Q: What does LDA give for TiMn2O6 (No. 162) (remark: not the ground state)?
A: The net magnetic moment μ is 0.67 μB/atom.

Task: estimate the TASK result for Ga4NP2As (Cm).
Answer: computed lowest direct band-gap energy E_dir 0.441 eV

Q: What does r2SCAN+D3(BJ) give for the (001) surface of SrLa2SnO6 (No. 14) (6.0 Å slab)?
A: The ionization energy is 5.50 eV.

Task: estimate the r²SCAN result for Cd5Hg7S10Se2 (Pm).
Answer: mixing energy relative to Cd6S5Se and Hg6S5Se in the R3m structure 3.138 meV atom⁻¹

Q: What does HSE12 give for the (100) surface of Ti2Pt3Zn (No. 12) (12.3 Å slab) (remark: doubtful: it includes the strain energy of another functional's geometry)?
A: The surface formation energy is 1.96 J m-2.

Task: estimate the PBEsol+DMFT result for a neutral vacancy on the Ba sublattice (V_Ba) in Ba2CoSi2O7 (No. 15) (24-atom host supercell).
Answer: largest paramagnetic-state d-shell local moment at long times 3.741 Bohr magnetons and max. d-shell μ_inst 3.771 Bohr magnetons

Task: estimate the BEEF-vdW result for Sn incorporated on the Bi sublattice (Sn_Bi) in Au4In7Bi (No. 215) (substituted fraction x = 1/4) (remark: doubtful).
Answer: electronic DOS in a window of about ±0.4 eV centered on the Fermi energy 0.360 states/eV per atom

Task: estimate the HSE06 result for Ni incorporated on the Co sublattice (Ni_Co) in hexagonal MnCoGe (substituted fraction x = 1/12) (remark: doubtful: it includes the strain energy of another functional's geometry).
Answer: substitution energy E_sub -0.72 eV

Q: What does HSE06+D3(BJ) give for BiI2Br (No. 1)?
A: The computed band gap E_g is 3.09 eV.

Q: What does PBEsol give for In2Ga3P5 (No. 5)?
A: The modulus of rigidity (Hill average) is 43.16 GPa, the E_VRH is 109.1 GPa, the VRH Poisson's ratio is 0.263 and the estimated Vickers hardness (empirical correlation) is 6.517 GPa.

Task: estimate the r²SCAN result for a neutral vacancy on the Si sublattice (V_Si) in Sn2Ge5Si (No. 8) (32-atom host supercell).
Answer: electronic DOS in a window of about ±0.4 eV centered on the Fermi energy 0.177 states/eV per atom

Task: estimate the HISS result for the (101) surface of MgIn2Po4 (I-42m) (5.7 Å film).
Answer: computed band gap E_g 1.55 eV

Task: estimate the r2SCAN+D3(BJ)-ATM result for the (010) surface of Cd5ZnO6 (C2/m) (9.8 Å film).
Answer: computed band gap E_g 0.00 eV
As measured, Cd5ZnO6 (alloy, Fm-3m) has a band gap of 1.09 eV (film, ARPES).

Task: estimate the HSE06 result for a neutral Hg antisite on the Te site (Hg_Te) (next to 3 Cd and 1 Hg) in CdHg2ZnTe4 (No. 160) (32-atom host supercell).
Answer: computed largest eigenvalue gap in the neighborhood of the Fermi level 0.761 eV and computed ε(lowest unoccupied) − ε(highest occupied) 0.761 eV

Q: What does PET-OMat-S (machine-learned potential) give for Zr5NbC6 (No. 12)?
A: The volume per atom is 12.7 A^3/atom.

Task: estimate the HSE06 result for the (001) surface of zinc diarsenide (No. 96) (14.5 Å slab).
Answer: ionization energy 5.12 eV

Q: What does MS0 give for a neutral vacancy on the Mo sublattice (v_Mo) in V2MoSi (No. 131) (32-atom host supercell) (remark: doubtful: the average over energy may be far from the value at the Fermi level itself, and can even change the other way)?
A: The electronic DOS in a window of about ±0.4 eV centered on the Fermi energy is 0.710 states/eV per atom.

Q: What does r²SCAN give for S incorporated on the Te sublattice (S_Te) in Sn3Te (No. 123) (substituted fraction x = 1/8)?
A: The lattice constant a is 4.379 angstrom, the c is 6.216 angstrom, the average bond length at the dopant site (6 nearest neighbors) is 3.006 angstrom and the relative change in mean atomic volume is -0.681 %.

Q: What does HSE06 give for K2AuI3Br2 (No. 2)?
A: The computed band gap E_g is 0.70 eV.

Task: estimate the r²SCAN result for a neutral vacancy on the Si sublattice (V_Si) (site 8 of 10) in GeSi13C2 (No. 8) (32-atom host supercell).
Answer: electronic DOS in a window of about ±0.4 eV centered on the Fermi energy 0.147 states/eV per atom

Task: estimate the r²SCAN result for the (101) surface of Sr2Pd (I4/mcm) (12.7 Å film).
Answer: average nearest-neighbour interatomic distance 3.056 angstrom, height difference between the highest and lowest nuclei in the film 11.26 angstrom and separation of the closest pair of atoms 2.891 angstrom

Q: What does LDA give for CaNiAl (No. 57) (remark: doubtful: it includes the strain energy of another functional's geometry)?
A: The enthalpy of formation is -0.36 eV per atom.

Task: estimate the PET-OMat-S (machine-learned potential) result for Pb incorporated on the Sn sublattice (Pb_Sn) in Ni3Sn (No. 139) (substituted fraction x = 1/8).
Answer: substitution energy E_sub 1.36 eV

Task: estimate the PBEsol result for the (110) surface of WMnFeAl (No. 216) (4.1 Å slab).
Answer: surface formation energy 2.90 J m-2